| Crystal | Symmetry | Case | experiment | Functional | Result |
|---|---|---|---|---|---|
| AlTe | P63/mmc | - | - | phonons at Γ and the response to a field (r²SCAN+rVV10) | relative permittivity εr (static, AMSET input) 8.5; effective polar optical phonon energy 36 meV |
| tetragonal MgBeSi₂P₄ | I4̄ | - | - | HSE06 hybrid DFT | heat of formation -0.42 eV per atom |
| tetragonal CuZn₂GaTe₄ | I4̄2m | - | - | AMSET without the carriers' screening of phonons (r²SCAN's bands fitted to HSE06's, with spin-orbit coupling) | Fröhlich scattering fraction for holes in the impurity-free crystal at 600 K 92 %; thermoelectric power factor (PF) anisotropy ratio, best/worst axis, with hole doping optimized for the best axis (AMSET, T = 600 K) 1.0; maximum p-type power factor along the best axis at 600 K from AMSET 20.5 μW/(cm K²); AMSET electrical conductivity at 600 K for a hole concentration of 10¹⁹ cm⁻³ 78 S/cm; AMSET-calculated mobility at 600 K for a hole concentration of 10¹⁹ cm⁻³ 48 cm2/V·s |
| Ba3SrCa2W2O12 | P1 | (11-2) surface | - | r²SCAN+rVV10 | surface energy γ 1.32 J m-2 |
| β′-molybdic oxide | - | - | MoO3 (Pnma): optical gap 3.05 eV (direct edge, optical spectra); MoO3 (orthorhombic alpha-MoO3, Pnma): smallest direct gap 3.2 eV (nanostructure, diffuse reflectance spectroscopy) | HSE06 hybrid DFT | calculated smallest direct gap 2.83 eV; calculated band-gap energy (incl. SOC) 2.82 eV |
| monoclinic Zr₃Ta₂C₅ | C2/m | - | - | r2SCAN meta-GGA | crystallographic density Dx 9.48 g/cm3; E_compound − E_competing phases 5 meV per atom; atomisation energy per atom 8.02 eV per atom; DOS(EF) 0.24 per eV per atom |
| Ag2GaAlTe4 | I-4 | - | - | PBEsol, with HSE06's band energies | acoustic phonon contribution to electron resistivity (to the nearest 5%) 5 %; momentum relaxation time τm of electrons 130 fs; mobility of electrons along the most favourable axis, calculated with full matrix elements 1700 cm2/V·s; abs(S) at ne = 10¹⁸ cm⁻³ (same model) 210 uV/K; electron density-of-states effective mass (HSE06) 0.12 m_0; basal-plane electron mobility (tetragonal, trigonal or hexagonal crystal) 1600 cm2/V·s |
| ScBr2Cl | C2/m | - | - | HSE06+D3 | mean atomic volume 28.2 Å^3/atom |
| tetragonal Li₂BaI₄ | I4̄2d | - | - | r2SCAN meta-GGA | mean atomic volume 38.8 Å^3/atom |
| tetragonal CuZn₂AlS₄ | I4̄2m | - | - | r2SCAN meta-GGA | max. principal κL (300 K, BTE, r2SCAN) 12.28 W/(m·K) |
| orthorhombic Ag₂GeS₃ | Cmc2₁ | - | band gap 1.98 eV (optical absorption edge) | HSE06 hybrid DFT | calculated band gap Eg 1.64 eV |
| NaLa2TaO6 | P21/c | - | - | r²SCAN, quasi-harmonic to first order | mean linear thermal expansion coefficient at 300 K from r2SCAN 10.8 ×10⁻⁶ K⁻¹; mean αL (r²SCAN, 300–1000 K) 12.0 ×10⁻⁶ K⁻¹; Grüneisen γ (300 K, r²SCAN) 1.39; r2SCAN thermal pressure coefficient at 300 K 3.37 MPa/K; r2SCAN a-axis CTE at 300 K 13.6 ×10⁻⁶ K⁻¹; coefficient of thermal expansion αb in the b direction at 300 K calculated with r2SCAN 5.5 ×10⁻⁶ K⁻¹ |